Computed values

## Hf2S (P-3m1)
optB88-vdW results
calculated band gap: 0.00 eV

## tetragonal Hf-Ta-Ru compound HfTa₂Ru₃ (P4/mmm), in the HfZr₂Ru₃ lattice
HISS results
calculated band gap: 0.00 eV

## zinc telluride ZnTe
HSE06 hybrid DFT results
calculated band gap: 2.24 eV
experiment: band gap 2.26 eV

## B2BrI5 (Pm), at 2 GPa
r2SCAN+rVV10 results
calculated band gap: 2.71 eV